MgScHf (space group I4mm) | MS0 | calculated band gap: 0.0 eV
monoclinic In7P2As3Sb2 (space group #8) | hybrid DFT (HSE06) | calculated band gap: 0.2 eV
rhombohedral Ga4In3P3As4 (space group #160) | hybrid DFT (HSE06) | calculated band gap: 0.7 eV
monoclinic sodium indium arsenide NaInAs (space group #12), +0.5% biaxial strain in the (001) plane | BLYP | calculated band gap: 0.0 eV
Ruddlesden-Popper SnSr2O4 (space group #139) | BEEF-vdW | calculated band gap: 2.6 eV; vs measured: SnSr2O4 (Cmce): optical gap 4.6 eV (roughly, at an unstated temperature, by optical absorption)
cubic rubidium barium phosphide RbBaP (space group #216), on the lattice of KBaP | DFT (LDA) | calculated band gap: 1.0 eV
BaCo2Si (space group Pmmn) | TM | calculated band gap: 0.0 eV
trigonal iron silicide Fe2Si (space group #164), no spin | HSEsol (remark: doubtful) | calculated band gap: 1.2 eV
tetragonal HgCdSeTe (space group #129) | hybrid DFT (HSE06) | calculated band gap: 0.0 eV
orthorhombic CuAsN2 (space group #43), I-4 order | hybrid DFT (HSE06) | calculated band gap: 1.3 eV
rhombohedral Fe7Co intermetallic (space group #166) | DFT (r2SCAN) | calculated band gap: 0.0 eV
monoclinic In2MgSe2Te2 (space group #5), -1.2% biaxial strain in the (001) plane | GW (G0W0 from HSE06) | calculated band gap: 2.3 eV
orthorhombic Mn2STe (space group #26) | PBEsol+SOC | calculated band gap: 0.0 eV
D03 AlFe3 | PBEsol+DMFT | calculated band gap: 0.0 eV; vs measured: band gap 0 eV (metallic, no gap)
orthorhombic NiAl3 intermetallic (space group #47), -2.4% biaxial strain in the (010) plane | hybrid DFT (HSE06) | calculated band gap: 0.0 eV; vs measured: unstrained NiAl3 (Pnma): band gap 0 eV (metallic, no gap)
orthorhombic hafnium vanadium aluminum nitride HfVAl2N2 (space group #38) | hybrid DFT (HSE06) | calculated band gap: 0.0 eV
LaLuO3 (space group P3m1), -1.5% uniaxial strain along [11-20] | HSE06@PBE | calculated band gap: 5.9 eV; vs measured: LaLuO3 (Pnma): optical gap 5.6 eV (at an unstated temperature, on a single crystal)
rhombohedral TeO3 (space group #167), +2.25% shear strain between [1-100] and [11-20] | TPSSh | calculated band gap: 2.5 eV; vs measured: unstrained TeO3 (VF3-type rhombohedral (phase I, beta-TeO3), R-3c): band gap 3.25 eV (powder)
Mg2SnSiN4 (space group Aem2) | DFT (r2SCAN) | calculated band gap: 1.9 eV
rhombohedral Sn2Ge5Se7 (space group #166), +3% biaxial strain in the (0001) plane | SG4 | calculated band gap: 0.0 eV
tetragonal hafnium titanium oxide HfTi3O8 (space group #89) | hybrid DFT (HSE06) | calculated band gap: 3.9 eV
triclinic C17H15NO4 (space group #1) | TASK | calculated band gap: 2.9 eV
orthorhombic palladium arsenide Pd2As (space group #36), -3.6% biaxial strain in the (001) plane | DFT (PBEsol) | calculated band gap: 0.0 eV; vs measured: unstrained Pd2As (phase not stated): band gap 0 eV (a metal, no gap)
orthorhombic N (space group #63), at 1.5 GPa | rev-vdW-DF2 | calculated band gap: 6.5 eV; vs measured: N2 (Pa-3): optical gap 8.5 eV (film, 6 K, VUV absorption)
rhombohedral Sc2SeTe2 (space group #166), +2.4% biaxial strain in the (0001) plane, other dimensions held | hybrid DFT (HSE06) | calculated band gap: 1.1 eV
orthorhombic tungsten vanadium oxide WV3O8 (space group #65), +2% biaxial strain in the (001) plane | DFT (LDA) | calculated band gap: 0.0 eV
monoclinic NbWCo3 intermetallic (space group #9) | GAM | calculated band gap: 0.0 eV
Ba2SrWO6 (space group C2/m), +0.75% biaxial strain in the (010) plane | MGGAC | calculated band gap: 3.5 eV
scheelite-type WSrO4, -3.6% biaxial strain in the (110) plane | DD-RSH-CAM | calculated band gap: 7.5 eV
triclinic Si6CSn4Ge (space group #1), at 2 GPa | DFT (PBEsol) | calculated band gap: 0.0 eV
monoclinic tantalum cobalt nickel silicide Ta2CoNiSi4 (space group #6) | r²SCAN+rVV10 | calculated band gap: 0.0 eV
monoclinic lead titanium oxide PbTi3O7 (space group #11) | B1WC | calculated band gap: 3.2 eV